Computed values

Compound & Space group & Case & experiment & Functional & Remark & Result \\
\hline
SrPbTi$_{2}$O$_{6}$ & Pmm2 & - & - & GW (G₀W₀@PBE) & - & calculated smallest direct gap 3.936 eV \\
V$_{2}$CO & R$\bar{3}$m & (0001) in-plane biaxial strain of -4.5% & - & WC & - & density of states within about 0.2 eV of the Fermi level 0.618 states/eV per atom; mean Fermi velocity 3.635 10⁵ m/s \\
Al3SbAs2 & P3m1 & -1.5% biaxial strain in the (0001) plane & - & B3PW91 & - & calculated smallest direct gap 1.791 eV \\
KYSn$_{2}$O$_{6}$ & Amm2 & at 2.5 gigapascals & - & HSE06@PBE & - & calculated smallest direct gap 4.199 eV \\
TiSi$_{5}$C$_{6}$ & P3m1 & - & - & WC & - & calculated band gap 1.1 eV \\
ordered Hf$_{0.5}$Ti$_{0.5}$RuO$_{4}$ & P2/m & - & - & DFT (PBEsol) & - & density of states within about 0.4 eV of the Fermi level 0.645 states/eV per atom \\
sodium disulfide & Pm$\bar{3}$m & - & - & WC & - & density of states within about 0.2 eV of the Fermi level 0.882 states/eV per atom; mean Fermi velocity 5.062 10⁵ m/s; energy relative to the P-62m structure 304.7 meV/atom \\
Ce$_{2}$TiO$_{6}$ & P$\bar{3}$m1 & - & - & CHGNet 0.3.0+D3(BJ) (machine-learned potential) & - & volume 12 Å³/atom \\
potassium cobalt fluoride & P4/mmm & - & ordered moment 3.33 μB (powder, for Co, neutron diffraction) & DFT (PBEsol) & - & largest spin moment on one atom 2.517 μB \\
Ti$_{2}$NbMoAl$_{12}$ & P4/mmm & - & - & PET-OMat-S (machine-learned potential) & without LO-TO splitting & highest zone-center phonon 360 cm-1 \\
TaNb & Cmmm & - & - & optB86b-vdW & - & volume 18 Å³/atom \\
CdCl2 & R-3m & +1.5% shear strain between [0001] and [1-100] & - & PBE+D3(BJ) & - & mean distance to the nearest neighbour 2.652 Å; shortest distance from Cd to its first shell of neighbours 2.652 Å; longest distance from Cd to its first shell of neighbours 2.656 Å \\
PdCo$_{2}$ & P6$_{3}$/mmc & - & - & PET-OMat-S (machine-learned potential) & - & volume 13 Å³/atom \\
ordered Si$_{0.5}$Ge$_{0.5}$O$_{2}$ & P1 & - & - & HSE06@PBE & - & calculated band gap 6.0 eV \\
CrReO$_{6}$ & P4/mmm & at 2.5 gigapascals & - & PET-MAD-S 1.6 (machine-learned potential) & - & volume 12 Å³/atom \\
filled skutterudite LaOs$_{4}$P$_{12}$ & Im$\bar{3}$ & - & a = 8.084 Å (filled skutterudite) & DFT (PBE) & - & density 7.831 g/cm³; mean distance to the nearest neighbour 2.385 Å; lattice constant a 8.139 Å; mean distance from the P site to its 4 nearest neighbours 2.355 Å \\